| Formula | Symmetry | Case | lab value | Theory | Remark | Result |
|---|---|---|---|---|---|---|
| α-NaS | P-62m | - | NaS (R-3m): volume = 26.23 Å³/atom (diffraction) | DFT (LDA) | - | mean atomic volume 21.0 Å^3/atom |
| RbNbO3 | R3m | - | - | DFT-PBEsol | without LO-TO splitting | highest Γ-point phonon frequency 573 cm^-1 |
| Ba4Cu | Pm-3m | on the lattice of Ba4Pt | - | DFT-PBEsol | without LO-TO splitting | highest Γ-point phonon frequency 126 cm^-1 |
| cubic AuCu3N | No. 221 | - | - | PET-OMAD-S (machine-learned potential) | - | softest optical mode frequency at q = 0 (negative if unstable) 113.7 cm^-1 |
| Pt<sub>4</sub>P<sub>3</sub>N<sub>5</sub> | R3 | - | - | DFT (r2SCAN) | - | ΔH<sub>mix</sub> relative to PtN<sub>2</sub> (Pa-3) and PtP<sub>2</sub> (Pa-3) -5.703 meV per atom |
| InCuAsO4 | I-4 | on the lattice of AgCuAsO4 | - | DFT (r2SCAN) | - | DOS near E<sub>F</sub> (about ±0.2 eV) 0.224 states/eV per atom |
| HfZr<sub>3</sub>Pd<sub>2</sub> | P4mm | - | - | DFT-PBEsol | without LO-TO splitting | highest Γ-point phonon frequency 222 cm^-1 |
| Hf<sub>2</sub>Pd | I4/mmm | - | volume = 19.48 Å³/atom (diffraction) | MACE-MPA-0 (machine-learned potential) | - | mean atomic volume 19.5 Å^3/atom |
| RbAg<sub>2</sub>YCl<sub>6</sub> | R-3 | - | - | GW (G0W0@HSE06) | - | calculated energy band gap 5.92 eV |
| CrGaNb<sub>2</sub>O<sub>8</sub> | C2/m | - | - | SevenNet-0 (machine-learned potential) | - | Debye temperature Θ<sub>D</sub> from the average sound velocity 388.7 K |
| CdBe<sub>4</sub>S<sub>2</sub>Se<sub>3</sub> | Imm2 | - | - | DFT (r2SCAN) | - | enthalpy of formation -0.95 eV atom⁻¹ |
| In<sub>5</sub>B<sub>2</sub>Sb<sub>7</sub> | I-4m2 | - | - | DFT (r2SCAN) | - | enthalpy of formation 0.13 eV atom⁻¹ |
| Ti3RePt2 | P4/mmm | - | - | hybrid DFT (HSE06) | - | enthalpy of formation -0.87 eV atom⁻¹ |
| In<sub>3</sub>Ga<sub>2</sub>AsSb<sub>4</sub> | R3m | - | - | DFT (LDA) | - | enthalpy of formation -0.12 eV atom⁻¹ |
| HfV2S4Se2 | P-3m1 | - | - | vdW-DF2 | - | enthalpy of formation -1.12 eV atom⁻¹ |
| NaHgSbTe4 | I-4 | - | - | HSE12s | - | mean atomic volume 41.1 Å^3/atom |
| Pb<sub>2</sub>ZnO<sub>2</sub>I<sub>2</sub> | C2/m | - | - | hybrid DFT (HSE06) | - | calculated min. direct gap 3.228 eV |
| BaSrCa<sub>2</sub>O<sub>4</sub> | Cmmm | - | - | SCAN+rVV10 | doubtful: the cell and its end members may not have kept one structure | ΔH<sub>mix</sub> relative to BaSr<sub>3</sub>O<sub>4</sub> (Cmmm) and BaCa<sub>3</sub>O<sub>4</sub> (Cmmm) 50.44 meV per atom |
| ZrPdAl | P6<sub>3</sub>/mmc | - | - | vdW-DF-C09 | doubtful: it includes the strain energy of another functional's geometry | enthalpy of formation -0.69 eV atom⁻¹ |
| GaAlN<sub>2</sub> | Pmmn | at 8 GPa | - | hybrid DFT (HSE06) | - | calculated energy band gap 3.77 eV |
| Sr2Au | Fm-3m | - | - | DFT-PBEsol | - | bulk elastic modulus 27 GPa |
| CaAgBi | P6<sub>3</sub>mc | - | - | mBJ | doubtful: the gap is so narrow that the bands may be crossed or inverted | calculated min. direct gap 0.131 eV |
| BaSrAgZn | R3m | - | - | hybrid DFT (HSE06) | - | DOS near E<sub>F</sub> (about ±0.2 eV) 0.694 states/eV per atom |
| Zn<sub>2</sub>Cd<sub>2</sub>STe<sub>3</sub> | C2 | - | - | DFT-PBEsol | doubtful | total (electronic + ionic) dielectric constant 11.7 |
| KNbSe<sub>2</sub> | P6<sub>3</sub>/mmc | - | a = 3.48, c = 17.04 Å (diffraction) | DFT (r2SCAN) | - | D<sub>calc</sub> 5.247 g/cm3; ⟨d<sub>NN</sub>⟩ 2.783 Å; a-axis lattice constant 3.612 Å; lattice constant c 16.24 Å; avg. NN distance at the Se site (3 neighbors) 2.642 Å |
| Nb<sub>2</sub>Pt | I4/mcm | under biaxial strain of +0.8% in the (001) plane | - | MS-PBEl | - | mean atomic volume 17.7 Å^3/atom |
| CsMgAgS2 | Cmme | - | - | AM05 | - | enthalpy of formation -1.06 eV atom⁻¹ |
| monoclinic HfBaSiO5 | No. 15 | - | - | MACE-MPA-0 (machine-learned potential) | - | enthalpy of formation -3.32 eV atom⁻¹ |
| Pb<sub>4</sub>S<sub>2</sub>SeTe | I-4m2 | at 1.5 GPa | - | HISS | - | calculated energy band gap 0.48 eV |
| HfTaSnSe<sub>6</sub> | P3m1 | - | - | rVV10 | - | DOS near E<sub>F</sub> (about ±0.2 eV) 0.310 states/eV per atom; Voigt–Reuss–Hill shear modulus 21.48 GPa; Hill Young's modulus E<sub>H</sub> 53.99 GPa; elastic stiffness constant C<sub>11</sub> 108.7 GPa; elastic stiffness constant C<sub>12</sub> 27.73 GPa; elastic stiffness constant C<sub>13</sub> 13.48 GPa |
| AlB2-type CaSi<sub>2</sub> | - | at 2.5 GPa | - | HISS | - | DOS near E<sub>F</sub> (about ±0.2 eV) 0.410 states/eV per atom; Fermi velocity averaged over the Fermi surface 7.699 10⁵ m/s |
| LaSi<sub>3</sub> | Pmmn | - | - | hybrid DFT (HSE06) | - | mean atomic volume 19.5 Å^3/atom |